Crystal, Symmetry, Case, experiment, Functional, Remark, Result
orthorhombic PbBiFeTiO6, Imm2, (100) plane strained biaxially by -1.5%, -, r2SCAN, -, harmonic mean of the directional hole effective masses 0.521 mₑ; largest local magnetic moment (spin contribution) 4.020 μ_B; elastic strain energy 4.199 meV/atom; average of the two in-plane principal stresses (tension taken as positive) -3.038 GPa
hexagonal YAlO3, P63/mmc, -1.6% uniaxial strain along [1-100], unstrained YAlO3 (P63/mmc): volume = 12.34 Å³/atom (diffraction), MACE-MPA-0+D3(BJ) (machine-learned potential), -, V/N 12 A^3/atom
rhombohedral NbRu, R-3m, -, -, r2SCAN, doubtful: it includes the strain energy of another functional's geometry, E − E(CsCl-type) 252.0 meV/atom
CdHgS2, R3m, -0.5% uniaxial strain along [11-20], -, WC, without LO-TO splitting, ω_max(Γ) 311 cm^-1
B2 AuZn, Pm-3m, at 12 GPa, -, PBEsol, without LO-TO splitting, ω_max(Γ) 177 cm^-1
trigonal WReSeTe3, P3m1, -, -, LDA, -, DOS within ~0.2 eV of EF 0.558 states/eV per atom
hexagonal K6CSe, P-6m2, -, -, PBE+D3, doubtful: it includes the strain energy of another functional's geometry, formation enthalpy 0.2 eV per atom
orthorhombic AgBiTeCl2, Cmcm, -, -, LDA, -, computed Eg (direct) 1.498 eV
monoclinic MgYV2O6, P21, -, -, PBE+U, -, a-axis length 5.255 Å; lattice constant b 5.463 Å; unit-cell parameter c 7.613 Å; angle between the a and c axes of the conventional cell 90.20 degrees
SrCa2CrBi3, Cmce, -, -, PBE, -, a-axis length 20.36 Å; lattice constant b 6.873 Å; unit-cell parameter c 13.63 Å
cubic Ag2InScF6, Fm-3m, -, -, PET-MAD-S 1.6 (machine-learned potential), -, formation enthalpy -2.4 eV per atom
tetragonal Cr2Ga, I4/mmm, in the Cr2Al lattice, -, r2SCAN, without LO-TO splitting, ω_max(Γ) 383 cm^-1